Simulation summary

We ran DFT (r2SCAN) on Pd (palladium) and found that its average volume per atom is 14.9 Å³/atom. Experiment gives it a volume of 14.75 Å³/atom (diffraction). When Al_i^0 in Mg3Al2N4 (C2/c, monoclinic) (vs. pure elements, 36 atoms/cell) is calculated with PET-MAD-S 1.6 (machine-learned potential), the defect formation enthalpy ΔHf is 5.63 eV. When V_Ge^0 (site 4 of 4) in ordered Ge0.8Si0.2 (C2/m, monoclinic) (30-atom simulation cell) is calculated with DFT (PBE), the largest on-site spin moment is 0.000 μ_B. We ran DFT (PBE) on a (0 0 1)-oriented Ni3Cd2Sn2 surface (C2/m, monoclinic) (film thickness 4.9 Å) and found that its avg. NN distance rNN is 2.572 Å, its film thickness (nucleus to nucleus) is 3.031 Å and its minimum interatomic distance is 2.532 Å. We ran LAK on a neutral Hf vacancy in HfZr3 (P-6m2) (36-atom cell, Zr-rich) (remark: doubtful: it includes the strain energy of another functional's geometry) and found that its defect formation enthalpy ΔHf is 2.54 eV. When V_Zn^0 in ZnO (zinc(II) oxide) (36-atom simulation cell, Zn-rich chemical potentials) is calculated with DFT (PBEsol), the defect formation enthalpy ΔHf is 5.45 eV. When a (0 0 1)-oriented ZrPtSi surface (Pnma, orthorhombic) (film thickness 3.8 Å) is calculated with DFT (PBE), the avg. NN distance rNN is 2.487 Å, the film thickness (nucleus to nucleus) is 2.218 Å and the minimum interatomic distance is 2.351 Å. We ran MACE-MPA-0 (machine-learned potential) on In4Al2B2Sb7As (Amm2) and found that its speed of sound (longitudinal, polycrystalline) is 3.831 km/s, its transverse elastic wave velocity in the polycrystal is 1.910 km/s and its ΘD (elastic) is 207.8 K. When a (0 1 0)-oriented AlTaN2O surface (Cc, monoclinic) (film thickness 9.2 Å) is calculated with DFT (r2SCAN), the valence band maximum below the vacuum level is 5.25 eV. We ran DFT (LDA) on YNb6Sn6 (P6/mmm, hexagonal) and found that its electronic density of states near the Fermi level (within about 0.4 eV) is 0.438 states/eV per atom. We ran DFT (LDA) on ordered WTaS1.5Te0.5Se2 (P3m1, trigonal) (remark: doubtful: it includes the strain energy of another functional's geometry) and found that its W2Ta2S3Se5–W2Ta2S3Te5 mixing energy (P3m1 endmembers as reference) is 8.918 meV atom⁻¹. We ran PET-MAD-S 1.6+D3(BJ) (machine-learned potential) on In3Se2S (Cm, monoclinic) and found that its lowest zone-center optical phonon frequency (negative if imaginary) is 38.23 cm^-1.